{"compound": "SnMgSTe", "space_group": "R3m", "system": "-1% biaxial strain in the (0001) plane", "method": "r2SCAN+rVV10", "strain normal to the (0001) plane [%]": 1.228}
{"compound": "cubic MoK3F6", "space_group": "#225", "method": "LAK", "mean electron effective mass [electron masses]": 0.56}
{"compound": "FeB2", "space_group": "Pnma", "system": "-1% biaxial strain in the (010) plane", "method": "DFT (r2SCAN)", "energy relative to the unstrained cell [meV/atom]": 3.331, "mean in-plane stress, positive in tension [GPa]": -7.477}
{"compound": "tetragonal ordered CoGe0.4Si0.6", "space_group": "#123", "system": "under an applied pressure of 8 GPa", "method": "rev-vdW-DF2", "net magnetic moment [μB per atom]": 0.24}
{"compound": "hexagonal MoWTaP3", "space_group": "#187", "system": "P-6m2 configuration, 0% heteroatomic pairs", "method": "DFT (r2SCAN)", "volume [Å³ per atom]": 14.9}
{"compound": "Pb3HfZr2O9", "space_group": "Cmmm", "method": "LAK", "remark": "doubtful", "hole mass (harmonic mean over directions) [m_e]": 2.118}
{"compound": "cubic Mn", "space_group": "#225", "method": "SevenNet-0 (machine-learned potential)", "volume [Å³ per atom]": 10.8, "lab value": "Mn (I-43m): volume = 12.20 Å³/atom (diffraction)"}
{"compound": "cubic BiIn3", "space_group": "#225", "system": "lattice fixed to that of Li3Bi", "method": "DFT (r2SCAN)", "remark": "doubtful", "density of states within about 0.2 eV of the Fermi level [states/eV per atom]": 0.485, "mean Fermi velocity [10⁵ m/s]": 11.52}
{"compound": "tetragonal LiPt2Fe", "space_group": "#123", "method": "MACE-MPA-0 (machine-learned potential)", "remark": "not the ground state", "bulk modulus [GPa]": 160}
{"compound": "Cu", "space_group": "Fm-3m", "method": "DFT (LDA)", "elastic constant C44 [GPa]": 111.3, "Poisson's ratio (Hill average)": 0.342, "longitudinal speed of sound in a polycrystal [km/s]": 5.508, "transverse speed of sound in a polycrystal [km/s]": 2.699, "elastic Debye temperature [K]": 408.1, "lab value": "C44 = 75 GPa (single crystal, 300 K), Poisson's ratio = 0.34 (polycrystal, 295 K), longitudinal speed of sound = 5010 m/s (298 K, rolled), transverse speed of sound = 2320 m/s, or 2.32 km/s (A1 (fcc)), Debye temperature = 315 K (3-layer polytype, calorimetric, Debye curve matched to heat capacity at half of 3R)"}
{"compound": "cubic NbLi3S4", "space_group": "#215", "system": "+2.25% (001) biaxial strain", "method": "DFT (PBE)", "remark": "without LO-TO splitting", "highest zone-center phonon frequency [cm⁻¹]": 469}
{"compound": "cubic ordered Mg0.75Zn0.25O", "space_group": "#221", "method": "DFT (PBE)", "remark": "doubtful: it includes the strain energy of another functional's geometry", "energy relative to the Cmmm structure [meV/atom]": -2.10}
{"compound": "tetragonal ordered Hf0.5Zr0.25Ti0.25O2", "space_group": "#111", "system": "+2.4% (001) biaxial strain", "method": "GW (G0W0 from PBE)", "calculated band gap [eV]": 5.11}
{"compound": "tetragonal HfO2", "space_group": "#137", "system": "uniaxial [001] strain of +2.4%", "method": "DFT (PBEsol)", "energy relative to the unstrained cell [meV/atom]": 5.405, "uniaxial stress, positive in tension [GPa]": 6.795}
{"compound": "orthorhombic Nb2O5", "space_group": "#59", "method": "DFT (PBE)", "calculated smallest direct gap [eV]": 2.889, "lab value": "Nb2O5 (orthorhombic, Pbam): band gap = 3.5 eV"}
{"compound": "monoclinic PdSeS", "space_group": "#14", "system": "uniaxial [001] strain of +1%", "method": "rVV10", "remark": "without LO-TO splitting", "highest zone-center phonon frequency [cm⁻¹]": 400}